DFT results

| Crystal | Symmetry | System | Method | Remark | Calculated direct band gap [eV] | measured |
|---|---|---|---|---|---|---|
| TiO₂ | P6₂22 | - | LDA | - | 3.593 | TiO2 (anatase, I41/amd): smallest direct gap 3.5 eV |
| IrSb3 | Im-3 | -1.6% uniaxial strain along [111] | HSE06 | - | 0.702 | - |
| InS | - | isolated sheet, -1.5% in-plane uniaxial strain perpendicular to the shortest lattice vector | LDA | - | 2.009 | - |
| Pb₃S₂Se | Immm | - | AM05 | - | 0.241 | - |
| SrAgSeH | P4/nmm | - | HSE06@PBE | - | 2.087 | - |
| Cs₂PdC₂ | P3̄m1 | - | PBE+rVV10L | - | 1.700 | - |
| In₂Ga₆Te₃Se₅ | P3m1 | 2 GPa | vdW-DF-cx | - | 0.328 | - |
| Li2TaSbO6 | R-3 | - | LDA (VWN) | - | 3.206 | - |
| MgZn₃Se₄ | P3m1 | +4.5% (0001) biaxial strain | PBEsol+D3(BJ) | - | 1.194 | - |
| N-phase NaNbO₃ | - | - | HSE06 | - | 4.312 | NaNbO3 (Pbcm): smallest direct gap 4.45 eV (295 K, spectroscopic ellipsometry) |
| YCu₃Se₃ | R3̄ | - | HSE06 | - | 2.191 | YCu3Se3 (trigonal, P-3): band gap 0.88 eV (thermal gap from conductivity) |
| Ge3Si5 | Cmm2 | +1.6% uniaxial strain along [010] | GW (G0W0 from PBEsol) | - | 0.765 | - |
| Al₂BN₃ | P3m1 | - | HSE06 | - | 5.840 | - |
| MgTe | P6₄22 | - | GW (G0W0 from LDA) | - | 2.682 | MgTe (F-43m): band gap 3.67 eV (2 K) |
| InGaP₂ | P4̄m2 | using the InGaAs₂ cell parameters | PBE | doubtful: the gap is so narrow that the bands may be crossed or inverted | 0.032 | unstrained Ga0.5In0.5P (alloy, F-43m): band gap 1.9 eV (298 K, direct, random alloy (disordered Ga/In)) |
| InScAl₄N₆ | P3m1 | - | rVV10 | - | 1.608 | - |